Computed values

A nanosheet of ordered Sn0.5Ge0.5Se (No. 26) (1 layer) was studied in HSE06@PBE, where its calculated band gap equals 1.55 eV.

In the lab, bulk GaAs (F-43m) shows a band gap of 1.43 eV (bulk). Within HSE06@PBE, the wurtzite gallium monoarsenide(10-10) surface (No. 186) (10.6 Å film) is found to have a calculated band gap of 1.42 eV.

In the lab, BP (F-43m) shows a band gap of 2.0 eV (300 K). zinc-blende boron monophosphide (No. 216) was studied in PBE, where its calculated band gap equals 1.24 eV.

Measurements on bulk ScCuS2 (P3m1) find a band gap of 2.05 eV (powder, diffuse reflection spectroscopy). the ScCuS2(11-20) surface (No. 156) (9.4 Å film) was studied in HSE06, where its calculated band gap equals 2.15 eV.

Within HSE06@PBE, the cubic strontium difluoride(111) surface (No. 225) (13.2 Å film) is found to have a calculated band gap of 8.44 eV.

Within PBE+D3, the MgCdZn3Se5(11-20) surface (No. 160) (6.1 Å film) is found to have a calculated band gap of 2.22 eV.

GeSb2Se2Te2 (R3m) was studied in HSE06 (remark: doubtful: the step to a band edge, which was taken from another method's bands, may not hold here), where its calculated band gap equals 0.32 eV.

As measured, bulk NaBr (rock-salt, Fm-3m) has a band gap of 7.5 eV (approximate). the rock-salt sodium bromide(001) surface (No. 225) (11.8 Å film) was studied in HSE06@PBE, where its calculated band gap equals 5.39 eV.

Within RPBE+D3, a nanosheet of SnSeTe is found to have a calculated band gap of 0.00 eV.

A (11-20) film of InGaN2 (about 8 Å thick (on the ordered crystal's own axes), with Sb for the outermost In) was studied in PBE, where its calculated band gap equals 1.40 eV.

Within r2SCAN, the ordered Sn0.5Ge0.5O2(100) surface (No. 119) (7.8 Å film) is found to have a calculated band gap of 2.12 eV.

Within PBE, Mg3NiC4 (Immm) is found to have a calculated band gap of 0.00 eV.

the Cd2ZnS3(100) surface (No. 119) (8.1 Å film) was studied in HSEsol, where its calculated band gap equals 2.72 eV.

Experimentally, GaSe (P63mc) has a band gap of 3.5 eV (film, 1 layer, 77 K, scanning tunnelling spectroscopy). A nanosheet of δ-gallium monoselenide (2 layers) was studied in PBE0@PBE, where its calculated band gap equals 2.87 eV.

As measured, SrPb3 (Pm-3m) has a band gap of 0 eV (a metal, no gap). SrPb3 (No. 221) was studied in WC, where its calculated band gap equals 0.00 eV.

Within GLLB-SC, Cd3ZnS2Se2 (Cm) is found to have a calculated band gap of 2.04 eV.

Within HSE06@PBE, In2Al3Ga5N10 (No. 6) is found to have a calculated band gap of 1.95 eV.

Within HSE06+D3(BJ), a nanosheet of Al2Ga2Te2SeS is found to have a calculated band gap of 2.41 eV.

In the lab, bulk LaH2 (Fm-3m) shows a band gap of 0 eV (metallic, no gap). Within PBE, the fluorite-type lanthanum dihydride(110) surface (No. 225) (7.9 Å film) is found to have a calculated band gap of 0.00 eV.

As measured, Si0.5Ge0.5 (alloy, amorphous) has an optical gap of 1.43 eV (film, hydrogenated a-Si,Ge:H, about 50 at.% Ge, magnetron sputtered, Tauc plot). Within vdW-DF-cx, ordered Si0.5Ge0.5 (No. 51) is found to have a calculated band gap of 0.24 eV.

Within HSE06@PBE, the Ge2N2O(010) surface (No. 36) (8.8 Å film) is found to have a calculated band gap of 2.91 eV.

Within HSE06@PBE, the (010) surface of Cd3S2Se (Imm2) (18.8 Å film) is found to have a calculated band gap of 1.92 eV.

When bulk Cd0.8Zn0.2Te (alloy, F-43m) is measured, the band gap is 1.57 eV (300 K, optical transmission cut-on). the ordered Cd0.8Zn0.2Te(100) surface (No. 44) (4.6 Å film) was studied in GLLB-SC, where its calculated band gap equals 3.38 eV.

When Pb2SnSe3 (alloy, Fm-3m) is measured, the band gap is 0.1 eV (film, doped, 2 K, infrared Landau-level magneto-spectroscopy). Within r2SCAN+rVV10, the (100) surface of Pb2SnSe3 (Immm) (8.5 Å film) is found to have a calculated band gap of 1.12 eV.